We ran HISS on oxygen vacancy with incorporated hydrogen near the interface between amorphous HfO2 and the amorphous In2O3 beneath it (6.5 Å into the amorphous In2O3 from interface 1) (remark: one site in one model; not checked against measurements) and found that its dissociation energy for release of a free H atom, defect charge q = +1 in both initial and final states is 3.07 eV.

When Pd replacing Sc in Al3Sc (space group Pm-3m) is calculated with RPBE + defect scattering theory (remark: not checked against measurements), the Δρ0/c in the dilute limit is 21.5 μΩ cm per at.%.

We ran r2SCAN meta-GGA on Al2O3 (space group R-3c) (corundum-type structure) (remark: on a k-mesh that may miss the band edges) and found that its theoretical band gap is 7.19 eV. As measured, it has a band gap of 9.0 eV.

When the reaction MoF6 → MoF5* + F* on Ru(0001) with a (2×2) overlayer of 0.25 ML O in hcp hollow sites (1.01 nm² cell) is calculated with r2SCAN+rVV10 (remark: this method missed its lab check on barriers), the ΔE‡ (from the adsorbed state) is 0.05 eV and the ΔE‡ relative to the separated reactants is -1.23 eV.